Computed values

compound & space group & case & lab value & method & remark & result \\
\hline
LiGeP & R3m & - & - & BEEF-vdW & - & elastic constant C11 86.59 GPa; elastic constant C12 18.61 GPa; elastic constant C13 6.81 GPa; elastic constant C33 122.8 GPa; elastic constant C44 -157.2 GPa \\
Ba2SnPbO6 & R3 & - & - & DFT (r2SCAN) & - & mean electronic relative permittivity 4.126; long-wavelength refractive index (mean over directions) 2.031; birefringence (extraordinary less ordinary index) -0.128 \\
tetragonal NbFeNiSi$_2$ & I$\bar{4}$m2 & - & - & r2SCAN+rVV10 & - & volume 12.7 Å³ per atom \\
rhombohedral Pb$_3$CdSe$_2$Te$_2$ & R$\bar{3}$m & - & - & DFT-PBEsol & - & hole mass (harmonic mean over directions) 0.377 m_e \\
YNiAs & P63/mmc & - & - & hybrid DFT (HSE06) & - & elastic Debye temperature 366.3 K \\
hexagonal TaCuNi & P6$_3$/mmc & - & - & DFT (r2SCAN) & - & resistivity times mean free path, ρλ (along c) 6.010 10⁻¹⁶ Ω m² \\
rhombohedral ordered In$_{0.6}$Ga$_{0.4}$P$_{0.8}$Sb$_{0.2}$ & R3m & +0.8% biaxial strain in the (0001) plane & - & DFT (r2SCAN) & - & lowest optical phonon at the zone centre (negative if imaginary) 30.61 cm⁻¹ \\
monoclinic ordered Cd$_{0.6}$Zn$_{0.4}$S$_{0.2}$Te$_{0.8}$ & Cm & -3.6% biaxial strain in the (010) plane, other dimensions held & - & DFT-PBEsol & - & lowest optical phonon at the zone centre (negative if imaginary) 23.57 cm⁻¹ \\
tetragonal ordered LaRuSi$_{0.75}$Ge$_{0.25}$ & I4mm & - & - & r2SCAN+SOC & - & computed band gap 0.00 eV \\
rhombohedral ordered Ge$_{0.6}$Si$_{0.4}$ & R$\bar{3}$m & - & Ge0.6Si0.4 (alloy, amorphous): optical gap 1.41 eV (film, hydrogenated alloy) & HSEsol+SOC & - & computed band gap 0.87 eV \\
Ge3Si & P3m1 & - & - & GFN1-xTB (tight binding) & - & volume 23.7 Å³ per atom \\
cubic ordered Zr$_{0.5}$Ti$_{0.5}$Zn$_2$ & F$\bar{4}$3m & - & - & PET-OMat-S (machine-learned potential) & - & longitudinal speed of sound in a polycrystal 5.116 km/s; transverse speed of sound in a polycrystal 2.938 km/s; elastic Debye temperature 385.4 K \\
tetragonal LaTa$_2$Ir$_2$ & I4/mmm & - & - & DFT-PBEsol & - & resistivity times mean free path, ρλ (in the basal plane) 10.53 10⁻¹⁶ Ω m²; resistivity times mean free path, ρλ (along c) 19.04 10⁻¹⁶ Ω m²; Poisson's ratio (Hill average) 0.344; longitudinal speed of sound in a polycrystal 4.171 km/s; transverse speed of sound in a polycrystal 2.032 km/s; elastic Debye temperature 247.2 K \\
chalcopyrite ZnGeAs2 & I-42d & +2.4% biaxial strain in the (001) plane & unstrained ZnGeAs2 (I-42d): volume 22.40 Å³/atom (diffraction) & DFT (r2SCAN) & - & volume 23.1 Å³ per atom \\
rhombohedral ordered AlAs$_{0.5}$Sb$_{0.5}$ & R3m & - & - & LAK & - & computed smallest direct gap 1.013 eV \\
trigonal ordered Cd$_{0.75}$Hg$_{0.25}$BiAs & P3m1 & - & - & MACE-MPA-0 (machine-learned potential) & - & elastic constant C44 6.20 GPa; highest zone-centre vibration of the computed cell 134.2 cm⁻¹; Poisson's ratio (Hill average) 0.381; longitudinal speed of sound in a polycrystal 2.099 km/s; transverse speed of sound in a polycrystal 0.920 km/s; elastic Debye temperature 101.2 K \\
tetragonal Ti$_3$Co$_2$Cu & P4/mmm & +1.5% biaxial strain in the (001) plane & - & PET-OMat-S (machine-learned potential) & - & energy relative to the unstrained cell 2.360 meV/atom; mean in-plane stress, positive in tension 1.855 GPa \\
Sn4Ge7C & P3m1 & - & - & hybrid DFT (HSE06) & - & computed band gap 0.00 eV \\
cubic ordered TiPtSn$_{0.25}$Si$_{0.75}$ & P$\bar{4}$3m & - & - & DFT-PBEsol & doubtful & static dielectric constant 23.9 \\
trigonal VAlC$_2$ & P3m1 & - & - & DFT-PBEsol & - & volume 10.7 Å³ per atom \\
monoclinic ordered Hf$_{0.5}$Ti$_{0.5}$Si$_2$ & C2/m & - & - & DFT (LDA) & - & density of states within about 0.2 eV of the Fermi level 0.566 states/eV per atom \\
Ga3Al3Sb5As & P3m1 & - & - & DFT-PBEsol & - & shear modulus (Hill average) 30.09 GPa; Young's modulus (Hill average) 76.31 GPa; elastic constant C11 98.81 GPa; elastic constant C12 37.77 GPa; elastic constant C13 26.08 GPa; elastic constant C33 116.0 GPa \\
tetragonal Zn$_3$S$_2$Te & I$\bar{4}$m2 & +2.4% biaxial strain in the (001) plane & - & r2SCANh & - & computed smallest direct gap 2.252 eV \\
monoclinic CsRb$_2$InCl$_4$ & P2/m & - & - & DSH & - & computed band gap 5.90 eV \\
tetragonal ScAl$_4$P$_5$ & I$\bar{4}$ & - & - & r2SCAN+SOC & - & hole mass (harmonic mean over directions) 0.738 m_e \\
orthorhombic Ag$_3$Au$_5$ & Amm2 & - & - & hybrid DFT (HSE06) & - & volume 17.6 Å³ per atom \\
cubic MgScAgNi & F$\bar{4}$3m & on the lattice of MgScPdNi & - & DFT-PBEsol & without LO-TO splitting & highest zone-center phonon 295 cm⁻¹ \\
monoclinic ordered Na$_{0.5}$Li$_{0.5}$MgI$_3$ & Cm & - & - & PET-MAD-S 1.6 (machine-learned potential) & - & formation energy -1.42 eV per atom \\
monoclinic ordered Ta$_{0.25}$Nb$_{0.75}$NO & Cm & - & - & TASK & - & computed smallest direct gap 2.677 eV \\
monoclinic RbCl$_2$ & C2/m & - & - & DFT-PBEsol & - & lowest optical phonon at the zone centre (negative if imaginary) 29.22 cm⁻¹ \\
rhombohedral RbLaIn$_2$Cl$_6$ & R3 & - & - & DFT-PBEsol & - & bulk modulus 13 GPa \\
monoclinic Al$_8$CoPtNi$_2$ & C2/m & - & - & DFT (r2SCAN) & - & formation energy -0.44 eV per atom \\